MnTcBr6 (P-31m, No. 162) was studied in r²SCAN+U+rVV10, where its valence-band hole effective mass within the ab plane equals 3.1 m_0 and its effective mass of holes in the c direction equals 3.5 m_0.
Sr2CdUO6 (P21/c, No. 14) was studied in DFT (r2SCAN), where its b-axis hole effective mass equals 1.1 m_0, its effective mass of holes at 7° to the a-axis equals 1.8 m_0 and its hole eff. mass (7° from ab-plane normal) equals 3.0 m_0.
C10H6Cu3N16O4 (P21/c, No. 14) was studied in r²SCAN+rVV10, where its hole effective mass along the a axis equals 7.3 m_0.
Within r²SCAN+rVV10, Na4NdHo3Te8 (R-3m, No. 166) is found to have a valence-band hole effective mass within the ab plane of 0.37 m_0 and an effective mass of holes in the c direction of 2.3 m_0.
Within r²SCAN+rVV10, AcH2I (P-3m1, No. 164) is found to have a valence-band hole effective mass within the ab plane of 1.1 m_0 and an effective mass of holes in the c direction of 28 m_0.
CmBS3 (Pna21, No. 33) was studied in DFT (r2SCAN), where its effective mass of holes in the c direction equals 1.3 m_0, its hole effective mass along the a axis equals 4.0 m_0 and its b-axis hole effective mass equals 5.3 m_0.
Within r²SCAN+U, BiFe(BO3)2 (R-3) is found to have a valence-band hole effective mass within the ab plane of 1.7 m_0 and an effective mass of holes in the c direction of 2.1 m_0.
Within r²SCAN+rVV10, C8H8Ag2N6O7S (Cc, No. 9) is found to have a hole mass 20° off [101] of 26 m_0.
Within r²SCAN+rVV10, Ba4TiSb4 (P42/nmc) is found to have a valence-band hole effective mass within the ab plane of 0.72 m_0 and an effective mass of holes in the c direction of 1.0 m_0.
Rb2Y2PaS6 (C2/m, No. 12) was studied in r²SCAN+rVV10, where its effective mass of holes at 2° to the a-axis equals 30 m_0.
Within r²SCAN+rVV10, Ag2(SH)Cl (P4mm, No. 99) is found to have a valence-band hole effective mass within the ab plane of 0.76 m_0 and an effective mass of holes in the c direction of 1.7 m_0.
Within r²SCAN+rVV10, Mg2TeS (I-42d) is found to have a valence-band hole effective mass within the ab plane of 4.8 m_0 and an effective mass of holes in the c direction of 1.9 m_0.
As measured, GaTe (C2/m) has a hole mass of 0.6 m_e (single crystal, density-of-states mass from a fit to Hall data). Within r²SCAN+rVV10, hexagonal GaTe (P63/mmc) is found to have a valence-band hole effective mass within the ab plane of 0.92 m_0 and an effective mass of holes in the c direction of 0.12 m_0.
C15H20O2 (Cc, No. 9) was studied in r²SCAN+rVV10, where its hole mass 6° off [101] equals 6.7 m_0 and its b-axis hole effective mass equals 11 m_0.
Within DFT (r2SCAN), ordered inverse spinel MgIn2O4 (P4122, No. 91) is found to have a valence-band hole effective mass within the ab plane of 2.8 m_0 and an effective mass of holes in the c direction of 8.6 m_0.
Within r²SCAN+rVV10, CuSO4 (P21/m, No. 11) is found to have a m* of holes at 15° from the normal to (100) of 5.1 m_0, a b-axis hole effective mass of 5.8 m_0 and a hole effective mass m_h* at 15° from [001] of 40 m_0.
Within r²SCAN+rVV10, Cs4ScNp3S8 (R-3m, No. 166) is found to have a valence-band hole effective mass within the ab plane of 0.85 m_0 and an effective mass of holes in the c direction of 12 m_0.
Within r²SCAN+U, NaTi2(P2O7)2 (P1) is found to have an effective mass of holes at 3° to the a-axis of 9.3 m_0 and an effective mass of holes at 3° to the ac-plane normal of 44 m_0.
Within r²SCAN+rVV10, Rb2PdI2Cl4 (I4/mmm, No. 139) is found to have a valence-band hole effective mass within the ab plane of 1.4 m_0 and an effective mass of holes in the c direction of 0.98 m_0.
HoTe2O5Cl (P-1, No. 2) was studied in r²SCAN+rVV10, where its hole mass 13° off [110] equals 0.48 m_0, its hole mass 11° off [1−10] equals 1.5 m_0 and its hole eff. mass (4° from ab-plane normal) equals 11 m_0.
CaGa6Te10 (C2, No. 5) was studied in r²SCAN+rVV10, where its hole mass 21° off [10−1] equals 0.39 m_0, its [101] hole mass equals 2.4 m_0 and its b-axis hole effective mass equals 2.4 m_0.
Within r²SCAN+rVV10, BaCmCl5 (C2/c, No. 15) is found to have a hole mass 18° off [10−1] of 0.90 m_0, a hole mass 5° off [101] of 1.8 m_0 and a b-axis hole effective mass of 6.4 m_0.
Zn3Mn3(AsO4)4 (P21/c) was studied in r²SCAN+U, where its b-axis hole effective mass equals 30 m_0 and its hole effective mass m_h* at 9° from [001] equals 30 m_0.
Within DFT (r2SCAN), CaP3 (C2/m, No. 12) is found to have a b-axis hole effective mass of 0.29 m_0, an effective hole mass along the ab-plane normal of 0.49 m_0 and a hole effective mass along the a axis of 1.4 m_0.
Within r²SCAN+rVV10, CaPb3S4 (Cmmm, No. 65) is found to have an effective mass of holes in the c direction of 0.13 m_0, a b-axis hole effective mass of 0.18 m_0 and a hole effective mass along the a axis of 0.19 m_0.
LuYO2(O2) (Cm, No. 8) was studied in DFT (r2SCAN), where its effective mass of holes normal to the (100) plane equals 1.2 m_0, its b-axis hole effective mass equals 2.5 m_0 and its effective mass of holes in the c direction equals 9.4 m_0.
Within DFT (r2SCAN), CuP4O11 (P-1) is found to have an effective mass of holes at 3° to the b-axis of 21 m_0.
Within r²SCAN+U, Sr2NiMoO6 (P21/c, No. 14) is found to have a hole eff. mass (16° from ab-plane normal) of 2.3 m_0, a b-axis hole effective mass of 5.7 m_0 and an effective mass of holes at 16° to the a-axis of 6.3 m_0.
Within r²SCAN+rVV10, NH4NaSO4·2H2O (P212121) is found to have a hole effective mass along the a axis of 22 m_0, a b-axis hole effective mass of 24 m_0 and an effective mass of holes in the c direction of 37 m_0.
Within r²SCAN+rVV10, C18H12CuN2O2 (P21/c, No. 14) is found to have a m* of holes at 16° from the normal to (100) of 2.1 m_0 and a b-axis hole effective mass of 5.7 m_0.
Li4VTe3O12 (P2, No. 3) was studied in DFT (r2SCAN), where its hole mass 5° off [10−1] equals 10 m_0 and its b-axis hole effective mass equals 37 m_0.
Within DFT (r2SCAN), BaLa7Mg5Nb3O24 (Cm, No. 8) is found to have a b-axis hole effective mass of 0.81 m_0, a hole effective mass m_h* at 2° from [001] of 13 m_0 and a m* of holes at 2° from the normal to (100) of 44 m_0.